| Crystal | Space group | System | Theory | Result | measured |
|---|---|---|---|---|---|
| TiSO5 | Pnma | uniaxially strained by -2% along [010] | DFT-PBEsol | cell parameter a 11.15 Å; cell parameter along the b axis 5.150 Å; unit-cell edge length c 6.634 Å; calculated density 2.788 g/cm3; mean nearest-neighbour (NN) spacing 1.559 Å; shortest center-to-vertex distance in the O coordination polyhedron 1.463 Å | TiSO5 (Pnma): a = 10.953, b = 5.152, c = 6.426 Å (298 K, diffraction, on the paper's own axes); unstrained TiSO5 (orthorhombic, Pmn21): density = 2.96 g/cm³ |
| ZrTiO4 | C2/m | -0.75% biaxial strain in the (010) plane | DFT-PBEsol | cell parameter a 12.61 Å; cell parameter along the b axis 3.887 Å; unit-cell edge length c 6.713 Å; calculated density 4.289 g/cm3; mean nearest-neighbour (NN) spacing 1.902 Å; shortest center-to-vertex distance in the O coordination polyhedron 1.750 Å | unstrained ZrTiO4 (orthorhombic, Pbcn): density = 5.15 g/cm³ (theoretical density from unit cell) |
| LuGaO3 | P63/mmc | - | DFT-PBE | cell parameter a 3.481 Å; unit-cell edge length c 11.80 Å; calculated density 7.849 g/cm3; mean nearest-neighbour (NN) spacing 2.011 Å | LuGaO3 (phase not stated): density = 8.8 g/cm³ |
| TiMo2ReS8 | Pmm2 | ε_biax = -0.5% in the (010) plane | PBE+D3(BJ) | cell parameter a 3.170 Å; cell parameter along the b axis 11.68 Å; unit-cell edge length c 5.496 Å; calculated density 5.572 g/cm3; mean nearest-neighbour (NN) spacing 2.388 Å; shortest center-to-vertex distance in the Re coordination polyhedron 2.383 Å | - |
| D022 VPt3 | I4/mmm | - | DFT-PBEsol | cell parameter a 3.842 Å; unit-cell edge length c 7.824 Å; calculated density 18.29 g/cm3; mean nearest-neighbour (NN) spacing 2.717 Å; shortest center-to-vertex distance in the V coordination polyhedron 2.717 Å; maximum first-shell V–neighbour separation r_max 2.742 Å | a = 3.846, c = 7.796 Å |
| TeO2 | P43212 | +1.6% biaxial strain in the (001) plane | DFT-PBE | cell parameter a 5.056 Å; unit-cell edge length c 7.595 Å; calculated density 5.461 g/cm3; mean nearest-neighbour (NN) spacing 1.909 Å; shortest center-to-vertex distance in the O coordination polyhedron 1.909 Å; maximum first-shell O–neighbour separation r_max 1.909 Å | unstrained TeO2 (paratellurite, P41212): density = 5.99 g/cm³ (298 K); unstrained TeO2 (tetragonal, P41212): a = 4.8 Å |
| InNbS4 | P-6m2 | - | PBE+D3(BJ) | cell parameter a 3.400 Å; unit-cell edge length c 12.01 Å; calculated density 4.639 g/cm3; mean nearest-neighbour (NN) spacing 2.544 Å; shortest center-to-vertex distance in the Nb coordination polyhedron 2.489 Å; maximum first-shell Nb–neighbour separation r_max 2.489 Å | - |
| ScTaFe3Pt3 | P-4m2 | - | DFT-PBE | cell parameter a 3.848 Å; unit-cell edge length c 7.941 Å; calculated density 13.82 g/cm3; mean nearest-neighbour (NN) spacing 2.692 Å; shortest center-to-vertex distance in the Sc coordination polyhedron 2.721 Å; maximum first-shell Sc–neighbour separation r_max 2.860 Å | - |
| YbMn2SbBi | P3m1 | uniaxially strained by +1.6% along [0001] | DFT-PBEsol | cell parameter a 4.367 Å; unit-cell edge length c 7.457 Å; calculated density 8.274 g/cm3; mean nearest-neighbour (NN) spacing 2.741 Å; shortest center-to-vertex distance in the Yb coordination polyhedron 3.126 Å; maximum first-shell Yb–neighbour separation r_max 3.159 Å | - |
| Li2BiSbO6 | R3 | ε_biax = -0.8% in the (0001) plane | DFT-PBEsol | cell parameter a 5.309 Å; unit-cell edge length c 14.45 Å; calculated density 6.224 g/cm3; mean nearest-neighbour (NN) spacing 2.027 Å; shortest center-to-vertex distance in the O coordination polyhedron 1.984 Å; maximum first-shell O–neighbour separation r_max 2.348 Å | - |
| Ga7CCl12 | R-3 | pressurized to 8 GPa | DFT-PBE | cell parameter a 12.26 Å; unit-cell edge length c 8.618 Å; calculated density 4.111 g/cm3; mean nearest-neighbour (NN) spacing 2.353 Å; shortest center-to-vertex distance in the C coordination polyhedron 2.231 Å; maximum first-shell C–neighbour separation r_max 2.231 Å | - |
| ordered Sc0.5Al0.5N | P4/mmm | ε_biax = -2% in the (001) plane | DFT-PBE | cell parameter a 3.001 Å; unit-cell edge length c 4.416 Å; calculated density 4.172 g/cm3; mean nearest-neighbour (NN) spacing 2.122 Å; shortest center-to-vertex distance in the Sc coordination polyhedron 2.122 Å; maximum first-shell Sc–neighbour separation r_max 2.208 Å | - |